PBE+rVV10L run on Mo1 S1 Se1, two-dimensional (2D) nanosheet, +3.6% uniaxial strain along a shortest lattice vector finished: lowest zone-center optical phonon frequency (negative if imaginary) = 196.9 cm-1
PET-OMat-S (machine-learned potential) run on WTeO6 in P4/mmm finished: lowest zone-center optical phonon frequency (negative if imaginary) = 53.17 cm-1
PET-OMat-S (machine-learned potential) run on Cr2 O6 V1 in P-42_1m finished: lowest zone-center optical phonon frequency (negative if imaginary) = -76.64 cm-1
MACE-MPA-0+D3(BJ) (machine-learned potential) run on ordered Mg0.5Zn0.5Te in P3m1 finished: lowest zone-center optical phonon frequency (negative if imaginary) = 36.82 cm-1
rev-vdW-DF2 run on 1T-tin(IV) selenide in P-3m1 finished: lowest zone-center optical phonon frequency (negative if imaginary) = 119.6 cm-1
PET-OMat-S (machine-learned potential) run on As10 Ba3 Hf3 Mg2 in Amm2 finished: lowest zone-center optical phonon frequency (negative if imaginary) = -94.53 cm-1
PET-OMAD-S (machine-learned potential) run on ordered Al0.25Ga0.75P in P-43m, -1.5% biaxial strain in the (001) plane finished: lowest zone-center optical phonon frequency (negative if imaginary) = 83.57 cm-1
PBE+D3(BJ) run on 1T-TaSe2 in P-3m1, -0.75% biaxial strain in the (0001) plane finished: lowest zone-center optical phonon frequency (negative if imaginary) = 157.2 cm-1
r²SCAN run on Ca1 Ga1 Li1 in P-6m2 finished: lowest zone-center optical phonon frequency (negative if imaginary) = 48.69 cm-1
r²SCAN run on Al3 C3 Sc1 in P6_3/mmc, +2.25% biaxial strain in the (0001) plane finished: lowest zone-center optical phonon frequency (negative if imaginary) = -60.91 cm-1
PBE run on NBT in P4mm finished: lowest zone-center optical phonon frequency (negative if imaginary) = 82.19 cm-1, ⟨ε_∞⟩ = 5.196, directionally averaged long-wavelength refractive index = 2.280, signed birefringence (n_ε − n_ω) = -0.091 [lab value: Na0.5Bi0.5TiO3 (alloy, R3c): refractive index = 2.346 (film, at 2066 nm, ellipsometry)]
GFN1-xTB (tight binding) run on ordered Hf0.25Ti0.75Se2 in P-43m finished: lowest zone-center optical phonon frequency (negative if imaginary) = -35.47 cm-1